Calculated properties

Task: estimate the Stillinger-Weber (force field) result for zinc-blende ZnS (-3% strain applied along the [001] axis).
Answer: total energy per atom referenced to zero strain 3.065 meV/atom and uniaxial stress σ (positive in tension) -1.657 GPa

Task: estimate the vdW-DF-C09 result for C15 ZrMo2 (at p = 5 GPa).
Answer: average volume per atom 17.5 Å3/atom
As measured, ZrMo2 (Fd-3m) at ambient pressure has a volume of 17.92 Å³/atom (diffraction).

Task: estimate the PBE result for A15 Ta3Au (Pm-3n).
Answer: D(E) averaged from about 0.2 eV below to about 0.2 eV above EF 1.436 states/eV per atom

Q: What does PET-OMAD-S (machine-learned potential) give for rock-salt KCl (Fm-3m) (at 2 GPa)?
A: The longitudinal sound speed in the polycrystalline material is 4.396 km/s, the polycrystalline shear wave velocity is 2.254 km/s and the Debye temperature from elastic constants is 248.1 K.
Measurements on KCl (Fm-3m) at ambient pressure find a longitudinal speed of sound of 3.93 km/s (from the elastic moduli and density). Measurements on KCl (rock salt, Fm-3m) at ambient pressure find a transverse speed of sound of 2.187 km/s (295 K, Hill average from single-crystal elastic constants, ultrasonic pulse). Measurements on KCl (sylvite, Fm-3m) at ambient pressure find a Debye temperature of 230 K.